Simulation summary

Within DFT-r2SCAN, Sc2CoAgAl4 in Amm2, #38 is found to have a volume of 16.9 Å³ per atom.
Fe7Al2 in P-3m1, #164 was studied in DFT-r2SCAN, where its volume equals 12.0 Å³ per atom.
Cu4Cd2SnSiS2Se6 in Cm, #8 was studied in DFT-r2SCAN, where its volume equals 22.6 Å³ per atom.
Within DFT-r2SCAN, V3Ta5 in P4/mmm, #123 is found to have a volume of 16.4 Å³ per atom.
Ba3SrRh2O9 in P-3m1, #164 was studied in DFT-r2SCAN, where its volume equals 15.6 Å³ per atom.
Within DFT-HSE06, CsZnAlP2 in C2/m, #12 is found to have a volume of 26.1 Å³ per atom.
Hg6S4SeTe in Cm, #8 was studied in PET-OMat-S (machine-learned potential), where its volume equals 29.2 Å³ per atom.
RbAg2TlSe2 in P-3m1, #164 (62% unlike-species pairs, P-3m1 ordering) was studied in DFT-r2SCAN, where its volume equals 28.0 Å³ per atom.
Within MACE-MPA-0 (machine-learned potential), C in C2/m, #12 (-0.5% [100] uniaxial strain) is found to have a volume of 6.1 Å³ per atom. In the lab, unstrained C (Fd-3m) shows a volume of 5.67 Å³/atom (diffraction).
Within DFT-r2SCAN, ordered CoGa0.8Al0.2 in P4/mmm, #123 (+0.75% [110] uniaxial strain) is found to have a volume of 11.5 Å³ per atom.
Within DFT-r2SCAN, MgZnHg2SeTe3 in Amm2, #38 is found to have a volume of 31.4 Å³ per atom.
Al4SiC4 in P6_3mc, #186 (biaxially strained by -1% in the (0001) plane) was studied in r²SCAN-L, where its volume equals 11.0 Å³ per atom. In experiments on unstrained Al4SiC4 (P63mc), the volume is 11.20 Å³/atom (298 K, diffraction).
Within DFT-PBEsol, In8N2AsP3Sb2 in C2 is found to have a volume of 24.6 Å³ per atom.
GaB4AsSb4 in Cm, #8 was studied in DFT-r2SCAN, where its volume equals 19.0 Å³ per atom.
Within PET-OMat-S (machine-learned potential), IrAgNi2Al4 in R-3m, #166 is found to have a volume of 13.6 Å³ per atom.
ReCo3 in P63/mmc was studied in SevenNet-0 (machine-learned potential), where its volume equals 11.4 Å³ per atom.
B4PAsSb2 in Amm2, #38 (under an applied pressure of 1 GPa) was studied in DFT-r2SCAN, where its volume equals 15.1 Å³ per atom.
SrAg4 in I4/mmm was studied in AM05, where its volume equals 22.7 Å³ per atom.
Within DFT-r2SCAN, Nb3ZrSi2Sn2 in P-6m2 is found to have a volume of 19.8 Å³ per atom.
Within DFT-PBEsol, V4TaIr5 in P4/mmm, #123 is found to have a volume of 13.9 Å³ per atom.
Ti3NbC2N2 in R-3m, #166 (under an applied pressure of 9 GPa) was studied in PET-MAD-S 1.6 (machine-learned potential), where its volume equals 9.8 Å³ per atom.
Pt3Te2 in Cmcm, #63 was studied in PET-OMat-S (machine-learned potential), where its volume equals 20.6 Å³ per atom.
ZrTiSSe3 in Pm was studied in rev-vdW-DF2, where its volume equals 22.6 Å³ per atom.
U2CoS5 in C2/c, #15 (biaxially strained by +3% in the (001) plane) was studied in DFT-HSE06, where its volume equals 20.5 Å³ per atom.
C6H4N2O4 in P2_1/c, #14 (under an applied pressure of 1.5 GPa) was studied in HSE06+D3, where its volume equals 9.6 Å³ per atom. Experiment gives C6H4N2O4 (P21/c) at ambient pressure a volume of 10.37 Å³/atom (90 K, diffraction).
Within MACE-MPA-0 (machine-learned potential), Ba2PtNiSb2 in P-6m2, #187 is found to have a volume of 29.4 Å³ per atom.
Within SevenNet-0 (machine-learned potential), TiNb2WCo2 in I4mm, #107 is found to have a volume of 15.1 Å³ per atom.
Kr in Fm-3m was studied in HSE06+D3, where its volume equals 54.5 Å³ per atom.
dolomite CaMgC2O6 in R-3 was studied in r²SCAN+D3(BJ), where its volume equals 10.5 Å³ per atom. As measured, it has a volume of 10.65 Å³/atom (diffraction).
Ba3N in Cmme, #67 was studied in DFT-PBEsol, where its volume equals 39.5 Å³ per atom.
Y2Pd3ZnSi4 in P-4m2 (+1% biaxial strain in the (001) plane) was studied in PET-OMAD-S (machine-learned potential), where its volume equals 16.9 Å³ per atom.
Within DFT-HSE06, GdBi2O4Cl in P4/mmm, #123 (biaxially strained by -2% in the (001) plane) is found to have a volume of 16.6 Å³ per atom. Experiment gives unstrained GdBi2O4Cl (P4/mmm) a volume of 16.75 Å³/atom (diffraction).